Computed values

Calculations on the Fe2CoPdNi2(100) surface (#12) (15.1 Å slab) with PBEsol yield a magnetic moment of 1.48 μB per atom.

With PBEsol, we obtain for CeRu2Ge2 (I4/mmm) an electronic density of states near the Fermi level (within about 0.4 eV) of 1.603 states/eV per atom, a degree of spin polarisation around E_F of 38.58 % and a maximum site-projected spin moment of 0.511 Bohr magnetons. Experiment gives CeRu2Ge2 (I4/mmm) an ordered moment of 1.98 μB (for Ce, 1.5 K, neutron powder diffraction).

Calculations on a neutral C interstitial in Ag2CuAl (P2/m) (32-atom cell, from the pure elements) with MS-B86bl (remark: doubtful: it includes the strain energy of another functional's geometry) yield a defect formation enthalpy ΔH_f of 2.61 eV.

With r2SCAN, we obtain for the O_F defect in lithium hexafluorotitanate (#162) (5.56% O doping) a total spin moment per cell of 1 Bohr magnetons and a maximum site-projected spin moment of 0.791 Bohr magnetons.

With PBEsol, we obtain for the I_Te defect (next to 1 Cd and 3 Mg) in Mg3Cd3S4Te2 (#156) (site fraction 1/8) a calculated HOMO-LUMO gap of 0.000 eV.

Calculations on a film with its surfaces parallel to the (110) planes of LaNi3Zn2 (slab thickness of about 12 Å, indexed in the ordered cell, Ni atoms nearest the surface replaced with Co) with PBEsol yield a WF of 3.56 eV.

Calculations on the Sb_Mg defect in Mg6SiO8 (#225) (site fraction 1/12) with r2SCAN yield a substitutional energy of 9.37 eV.

Calculations on CrFeSi (#216) with SevenNet-0 (machine-learned potential) yield a minimum optical phonon frequency ω_min at the Γ point (imaginary modes negative) of 171.8 cm⁻¹.

With SevenNet-0 (machine-learned potential), we obtain for Hf2CN4 (#164) a bulk modulus K of 160 GPa.

With r2SCAN+D3(BJ), we obtain for a 2D sheet of titanium disulphide (#12) (number of layers: 3) an electron affinity (EA) of 5.89 eV.

With HSE03, we obtain for a film with its surfaces parallel to the (10-10) planes of MgLaCu2 (film thickness ~8 Å) a WF of 2.99 eV.

With HSE06, we obtain for the O_i (q = 0) defect in Pd3AuP8 (#148) (24-atom host supercell) an electronic density of states near the Fermi level (within about 0.4 eV) of 0.264 states/eV per atom.

With r2SCAN+D3(BJ)-ATM, we obtain for the ZrAuGa(001) surface (#62) (11.8 Å slab) an electronic density of states near the Fermi level (within about 0.2 eV) of 0.777 states/eV per atom.

With optPBE-vdW, we obtain for the V_Se (q = 0) defect (next to 4 In and 2 Sn) in InSn3Se4 (#123) (32 atoms per supercell, pure elements as reference) (remark: doubtful: it includes the strain energy of another functional's geometry) a defect formation enthalpy ΔH_f of 1.37 eV.

Calculations on GdPd4In (F-43m) with PBEsol yield a formation energy from the elements of -0.68 eV atom⁻¹.

With HSE06, we obtain for scandium orthotantalate (#30) a median of the energy distribution of optical transitions of 9.403 eV.

Calculations on the Sr2Sb2Te(100) surface (#139) (6.4 Å slab) with HSE06 yield a calculated band gap of 0.00 eV.

With PBEsol, we obtain for CaIr2Sn2 (#129) (remark: without LO-TO splitting) a maximum zone-center phonon frequency (no LO-TO splitting) of 227 cm⁻¹.

Calculations on a neutral Zn vacancy (5-fold site) in Ba2MgZn3Ga4 (P-4m2) (30-atom cell, from the pure elements) with PET-MAD-S 1.6 (machine-learned potential) yield a defect formation enthalpy ΔH_f of 1.16 eV.

Calculations on the Bi_Se defect in CsGaSe2 (#15) (site fraction 1/16) with r2SCAN yield a total spin moment per cell of 1 Bohr magnetons and a maximum site-projected spin moment of 0.346 Bohr magnetons.

Calculations on Cd substituting for Al (12-fold site) in ZrCu4Al8 (C2/m) (1 in 16) with PET-OMAD-S (machine-learned potential) yield a substitutional energy of 0.40 eV.

Calculations on a film with its surfaces parallel to the (110) planes of indium monoantimonide (film thickness ~8 Å) with WC yield a calculated band gap of 0.00 eV.

With LDA, we obtain for the (100) surface of Sn2Te5 (C2/m) (17.5 Å film) an electron affinity (EA) of 4.06 eV.

With AM05, we obtain for the YNbN2(100) surface (#62) (8.4 Å slab) an electron affinity (EA) of 3.38 eV.